First-principles data

Crystal & Space group & Case & Functional & Result & experimental value \\
\hline
W$_{2}$Nb & No. 139 & - & LDA & electronic DOS in a window of about ±0.2 eV centered on the Fermi energy 0.389 states/eV per atom; average v$_{F}$ 8.534 10⁵ m/s; direction-averaged Drude plasma frequency 7.313 eV; in-plane Drude plasma frequency 7.525 eV; intraband plasma frequency ω$_{p}$ (E ∥ c) 6.870 eV; direction-averaged ρλ 8.967 10⁻¹⁶ Ω m² & - \\
Mg$_{2}$CaSb$_{2}$ & No. 164 & at 1 GPa & PET-OMAD-S (machine-learned potential) & atomic volume 27 Å^3/atom & Mg2CaSb2 (P-3m1) at ambient pressure: volume = 28.51 Å³/atom (diffraction) \\